FeCo7Cu2Te2 (space group P3m1), (0001) surface, slab: large by RPBE → adsorption energy of H by RPBE 0.86 eV
(001) Ba$_{2}$O$_{3}$PtSc surface (space group P4/nmm, no. 129) by r²SCAN → work function 1.6 eV
MnPSc (space group Cmcm, no. 63) by r²SCAN → largest atomic moment 3.24 μB, magnetisation 0.00 T, size of the spin polarisation at Fermi level 0.00 %
Mg$_{2}$O$_{4}$V (space group I4$_{1}$/amd, no. 141) by r2SCAN+U → density 3.76 g/cm³, energy above competing phases 43 meV/atom; vs lab value: Mg2O4V (spinel, Fd-3m): density = 3.66 g/cm³ (X-ray density)
NaCa3AlAs2Se2 (space group P21/c), (001) surface by r2SCAN+rVV10 → surface energy 0.5 J/m²
Ge$_{2}$PSi$_{9}$Zr$_{6}$ (space group P$\bar{1}$, no. 2) by r²SCAN → formation energy -0.7 eV per atom
Al$_{4}$BiMn$_{5}$ (space group P4/nmm, no. 129) by r²SCAN → bulk modulus 56 GPa
CuAuAl (space group I4mm) by DFT-LDA → shear modulus 42 GPa, Young's modulus 115 GPa
CuMg$_{2}$N$_{5}$P$_{2}$ (space group Cmc2$_{1}$, no. 36) by r²SCAN → formation energy -0.8 eV per atom
(10$\bar{1}$0) CuPt$_{7}$Y$_{6}$ surface (space group R$\bar{3}$, no. 148) by r²SCAN → work function 3.2 eV
Ga$_{3}$Ge$_{3}$HLiNa$_{3}$O$_{13}$ (space group R3c, no. 161) by r²SCAN → bulk modulus 52 GPa
NaPSr (space group P$\bar{6}$2m, no. 189) by r2SCAN+rVV10 → magnetic moment 0.0 μB per atom
vaterite-type BO$_{3}$Y (space group C2/c, no. 15) by PBEsol ΔSCF, scaled to measurement → estimated energy of Ce³⁺'s lowest 4f-5d absorption 3.48 eV
Mo$_{3}$O$_{16}$SbSn$_{3}$V (space group Cmm2, no. 35) by r²SCAN → largest atomic moment 1.23 μB, magnetisation 0.00 T, size of the spin polarisation at Fermi level 61 %, lead of parallel spins over the best other order -12 meV per magnetic atom
(C3AsN3BrF7)(C3AsN3F8)3 (space group P1) by an optimally tuned hybrid (PBE-based) → tuned share of exact exchange at short range 50.3 %, spread of the Wannier function that it's tuned on 1.61 Å²
TiB3O6 (space group P63/m) by r²SCAN → bulk modulus 27 GPa
(131) Ga$_{3}$PtRu$_{2}$ surface (space group Cmmm, no. 65) by r²SCAN → surface energy 1.7 J/m²
F$_{18}$Ga$_{3}$K$_{4}$Li$_{3}$Tl$_{2}$ (space group P$\bar{3}$m1, no. 164) by r²SCAN → depth of the self-trapped hole's level 2.72 eV, hole self-trapping energy 1.14 eV
(0001) Al$_{2}$B$_{4}$C$_{5}$Ti$_{5}$W$_{4}$ surface (space group P6$_{3}$/mmc, no. 194) by r²SCAN → surface energy 2.4 J/m²
(112) post-perovskite MgO$_{3}$Si surface by r²SCAN → ionization energy 6.5 eV
Ba3Bi4O12 (space group Im-3m) by r²SCAN → shear modulus 74 GPa, Young's modulus 185 GPa
KPd$_{6}$Se$_{8}$Y (space group Pm$\bar{3}$, no. 200) by r²SCAN → formation energy -0.7 eV per atom
(100) CeNi$_{3}$ surface (space group Pmma, no. 51), no spin by r2SCAN+rVV10 → surface energy 1.9 J/m²
RbS$_{4}$SiY (space group P2$_{1}$, no. 4) by an estimate of Ce³⁺'s light (PBEsol ΔSCF and a learned potential's force constants, scaled to measurement) → estimated energy of Ce³⁺'s 5d-4f emission 2.64 eV
Ac$_{2}$MgO$_{4}$ (space group I4/mmm, no. 139) by r²SCAN → magnetic moment 0.0 μB per atom
As$_{7}$BiCu$_{23}$GaS$_{32}$ (space group P$\bar{4}$2m, no. 111) by r2SCANh → formation energy -0.3 eV per atom
P$_{16}$SiSr$_{8}$Zn$_{15}$ (space group P3m1, no. 156) by LAK → magnetic moment 0.0 μB per atom
Ce$_{6}$Cu$_{2}$O$_{16}$Zr (space group Fddd, no. 70) by r2SCAN+U → formation energy -3.3 eV per atom
Zn8Al7SbAs8S8 (space group R3m) by r²SCAN → density 4.02 g/cm³, energy above competing phases 64 meV/atom, cohesive energy 3.39 eV/atom
Mg2GeO4 (space group P4122) by r²SCAN → formation energy -2.5 eV per atom
Ta4WGeB2 (space group I4/mcm) by r²SCAN → volume 14 Å³ per atom
Ta3Sb5O16 (space group P1) by r²SCAN → magnetic moment 0.0 μB per atom